First-principles data

We ran r2SCAN+D3(BJ)-ATM on CsHSe (P21/m, no. 11) and found that its frequency of the lowest Γ-point optical mode (negative values denote imaginary frequencies) is 19.79 1/cm, its relative permittivity εr (electronic contribution, averaged over directions) is 2.906 and its mean long-wavelength refractive index is 1.705.
When Ag5Al (P4/mmm) (+1.5% uniaxial strain along [100]) is calculated with PBEsol, the near-Fermi-level density of states (DOS, window half-width ≈ 0.2 eV) is 0.286 states/eV per atom, the strain-induced change in total energy is 0.900 meV per atom and the uniaxial stress (tension positive) is 0.460 GPa.
When Y2La3Al (P4/mmm, no. 123) (cell parameters taken from MgLa3Y2) is calculated with PBEsol, the (ρλ)_c is 21.80 10⁻¹⁶ Ω m².
We ran PET-OMat-S (machine-learned potential) on Ni4CoMn (Pmm2, no. 25) (at 10 gigapascals) (remark: without LO-TO splitting) and found that its ω_max(Γ) is 314 1/cm.
When rutile SnO2 ((110) in-plane biaxial strain of +1.2%) is calculated with PET-OMAD-S (machine-learned potential), the V/N is 12.4 Å³ per atom. In the lab, unstrained SnO2 (P42/mnm) shows a volume of 11.92 Å³/atom (diffraction).
When double perovskite ScAgCs2Br6 is calculated with HSE06, the V/N is 34.1 Å³ per atom.
We ran HISS on NiSc2Mg2 (Fmmm, no. 69) and found that its calculated Eg is 0.00 eV.
We ran HSE06 on TiZrHfN3 (P-6m2, no. 187) and found that its near-Fermi-level density of states (DOS, window half-width ≈ 0.4 eV) is 0.212 states/eV per atom.
When La3PS2 (C2/m, no. 12) is calculated with HSEsol, the V/N is 25.3 Å³ per atom.
When TiSi3C4 (P3m1) (at 2.5 GPa) is calculated with mBEEF, the V/N is 10.8 Å³ per atom.
When AlAgCsF6 (C2, no. 5) is calculated with SevenNet-0 (machine-learned potential) (remark: doubtful; without LO-TO splitting), the ω_max(Γ) is 491 1/cm.
When Al3InSb4 (P3m1, no. 156) is calculated with r²SCAN, the frequency of the lowest Γ-point optical mode (negative values denote imaginary frequencies) is 34.63 1/cm.
We ran r²SCAN on Al2GaHf (P4/mmm, no. 123) and found that its mass density is 7.542 g/cm³, its mean nearest-neighbor separation is 2.864 Å, its cell parameter a is 4.054 Å, its unit cell dimension c is 4.047 Å and its Ga-site bond length averaged over the 12 nearest neighbours is 2.865 Å.
When GaPtBa (P63/mmc, no. 194) is calculated with PBEsol, the V/N is 25.6 Å³ per atom.
We ran PBEsol on PtNbSi2 (P4/nmm, no. 129) (cell parameters taken from NbNiSi2) and found that its frequency of the lowest Γ-point optical mode (negative values denote imaginary frequencies) is 41.25 1/cm.
When ZnPd4La (Cmmm, no. 65) ((100) in-plane biaxial strain of -4.5%) is calculated with HISS, the calculated Eg is 0.00 eV.
We ran r²SCAN on SnThNa2S4 (P2/m, no. 10) and found that its frequency of the lowest Γ-point optical mode (negative values denote imaginary frequencies) is 40.20 1/cm.
We ran GFN1-xTB (tight binding) on SnSi11 (Pmm2) and found that its V/N is 22.6 Å³ per atom.
We ran r²SCAN on rhombohedral BiBaO3 ((11-20) in-plane biaxial strain of +1.5%) (remark: doubtful: two programs disagree under PBEsol) and found that its minimum first-shell distance around Ba is 2.728 Å.
We ran HSE06 on Cd4SSe3 (Pm, no. 6) and found that its frequency of the lowest Γ-point optical mode (negative values denote imaginary frequencies) is 37.45 1/cm.
When WKRb2S4 (I-42m, no. 121) is calculated with r2SCAN+SOC (remark: doubtful: the cell and its end members may not have kept one structure), the ΔH_mix relative to K3WS4 (I-43m) and Rb3WS4 (I-43m) is 0.356 meV per atom.
When Cu6Zn2MgBa3 (C2/m, no. 12) is calculated with LDA (remark: doubtful), the near-Fermi-level density of states (DOS, window half-width ≈ 0.4 eV) is 0.494 states/eV per atom.
When AlAgAu2 (Cmmm, no. 65) is calculated with PBEsol, the incompressibility is 143 GPa.
We ran HSE06 on Cu3Ni (Cmmm, no. 65) (remark: doubtful: it includes the strain energy of another functional's geometry) and found that its ΔE (vs. I4/mmm phase) is 0.30 meV per atom.